Computed values

| crystal | space group | case | theory | remark | result | measured |
|---|---|---|---|---|---|---|
| half-Heusler IrTiAs | F-43m | - | OFR2 | - | hole conductivity effective mass (directional harmonic mean) 0.404 m_e | - |
| monoclinic Al₃Ga₄N₅P₂ | Cm | - | LDA | doubtful: it includes the strain energy of another functional's geometry | enthalpy of formation -0.8 eV per atom | - |
| tetragonal Ni₂PdRhGe₂ | P4mm | - | WC | - | near-Fermi-level density of states (DOS, window half-width ≈ 0.2 eV) 0.398 states/eV per atom | - |
| trigonal PdNaO₆Br | P312 | - | PBEsol | - | cell volume per atom 12 Å3/atom | - |
| trigonal CuYMgP₂ | P3m1 | - | r2SCAN | - | lowest zone-centre optic mode frequency (negative when imaginary) 93.31 cm⁻¹; Tr(κL)/3 at 300 K 2.528 W m⁻¹ K⁻¹; in-plane (⊥ c) lattice thermal conductivity at 300 K 3.044 W m⁻¹ K⁻¹; lattice thermal conductivity κL along c at 300 K 1.497 W m⁻¹ K⁻¹; average lattice thermal conductivity of the isotopically pure crystal at 300 K 2.549 W m⁻¹ K⁻¹ | - |
| trigonal MgSr₂S₃ | P-3m1 | - | rev-vdW-DF2 | - | enthalpy of formation -2.0 eV per atom | - |
| quartz-type AlAsO₄ | - | - | HSE06 | - | unit cell dimension a 5.107 angstrom; c 11.33 angstrom; density 3.229 g cm⁻³; mean nearest-neighbour distance 1.681 angstrom; shortest center-to-vertex distance in the Al coordination polyhedron 1.746 angstrom; distance from aluminum to the furthest atom in its first coordination sphere 1.750 angstrom | a = 5.028, c = 11.228 Å (low-quartz type, single crystal, 300 K, single-crystal X-ray diffraction), density 3.25 g/cm³ |
| LaYRu2Co2B4 | C222 | - | rev-vdW-DF2 | - | cell volume per atom 14 Å3/atom | - |
| orthorhombic Ag₄CaP₂ | Cmmm | -0.8% equibiaxial strain in (001) | r2SCAN | without LO-TO splitting | maximum zone-center phonon frequency (no LO-TO splitting) 402 cm⁻¹ | - |
| monoclinic Mg₂Zn₄Se₄TeS | Cm | - | PBEsol | - | conduction-band effective mass 0.12 m_e | - |
| Cs2PtS2 | Immm | - | mBJ | doubtful | conduction-band effective mass 0.81 m_e | - |
| Ruddlesden-Popper TiSr₂O₄ | - | +2.25% shear deformation between [001] and [110] | PBEsol | without LO-TO splitting | maximum zone-center phonon frequency (no LO-TO splitting) 557 cm⁻¹ | unstrained TiSr2O4 (I4/mmm): highest zone-centre phonon 578 cm⁻¹ (powder, Raman) |
| orthorhombic MoNb₃CN₂ | Imm2 | - | r2SCAN | - | unit cell dimension a 4.388 angstrom; unit cell dimension b 4.388 angstrom; c 8.599 angstrom; density 8.319 g cm⁻³; mean nearest-neighbour distance 2.144 angstrom | - |
| orthorhombic Al₄CuTi | Cmmm | - | HISS+SOC | - | calculated electronic band gap 0.0 eV | - |
| HfScCu | I4mm | - | PET-MAD-S 1.6 (machine-learned potential) | - | enthalpy of formation -0.1 eV per atom | - |
| 1T-TaS₂ | - | - | HSE06+D3(BJ) | without LO-TO splitting | maximum zone-center phonon frequency (no LO-TO splitting) 400 cm⁻¹ | TaS2 (2H, P63/mmc): highest zone-centre phonon 404 cm⁻¹ (single crystal, 300 K, Raman spectroscopy) |
| Au | Fm-3m | - | PBEsol | - | bulk resistivity at room temperature 2 μΩ·cm | resistivity 2.4 μΩ cm (fcc, 293 K) |
| rhombohedral Zn₃Cd₂Se₂Te₃ | R3m | - | HSE06 | - | conduction-band effective mass 0.12 m_e | - |
| orthorhombic Sn₃FeMn₂ | Cmmm | - | HSE12s | - | net magnetization 1.8 μ_B/atom | - |
| CuSbS | Pnma | - | HSE06 | - | conduction-band effective mass 0.42 m_e | - |
| cubic HgCsRbTe | F-43m | - | PET-OMat-S (machine-learned potential) | - | Hill-averaged shear modulus GH 6.78 GPa; isotropic Young's modulus in the Voigt–Reuss–Hill (VRH) scheme 16.85 GPa; elastic stiffness c11 18.07 GPa; elastic stiffness c12 7.38 GPa; elastic stiffness c44 7.94 GPa; isotropic Poisson ratio (VRH) 0.243 | - |
| TaNi | P4/mmm | on the lattice of TaPt | r2SCAN+rVV10 | - | net magnetization 0.1 μ_B/atom | - |
| tetragonal RuTa₂Ti₂ | I4/mmm | cell parameters taken from Ti₂Mo₂Ru | PBEsol | - | calculated electronic band gap 0.0 eV | - |
| monoclinic RuMoV₂N₂ | C2 | - | optPBE-vdW | - | near-Fermi-level density of states (DOS, window half-width ≈ 0.4 eV) 0.699 states/eV per atom | - |
| cubic Li₆AsO₅I | F-43m | - | r2SCAN+D3(BJ)-ATM | without LO-TO splitting | maximum zone-center phonon frequency (no LO-TO splitting) 815 cm⁻¹ | - |
| rhombohedral YSbO₃ | R3m | - | HSE06 | - | calculated electronic band gap 4.8 eV | - |
| monoclinic GaAl₂B₂P₅ | Cm | - | HSE06 | - | largest normal-mode wavenumber at the simulation cell's Brillouin-zone center 707.5 cm⁻¹; E_mix (ref. Al₃B₂P₅ and Ga₃B₂P₅, both Imm2) -1.305 meV atom⁻¹ | - |
| Ca3Hf2ZrBi6 | C2/m | - | HSE06 | - | cell volume per atom 30 Å3/atom | - |
| monoclinic Hg₅MgSe₂Te₄ | Cm | at 2 GPa | r2SCAN | - | lowest zone-centre optic mode frequency (negative when imaginary) 11.89 cm⁻¹ | - |
| monoclinic ZrSe₂Br₂ | C2/m | under biaxial strain of -3.6% in the (001) plane, other dimensions fixed | DD-RSH-CAM+SOC | - | calculated electronic band gap 2.4 eV | - |
| tetragonal Al₃CuNiIr | P4mm | - | HSEsol | - | calculated electronic band gap 0.0 eV | - |
| Hf6NiGe2 | P-62m | +1% uniaxial strain along [0001], other dimensions held | PBEsol | without LO-TO splitting | maximum zone-center phonon frequency (no LO-TO splitting) 220 cm⁻¹ | - |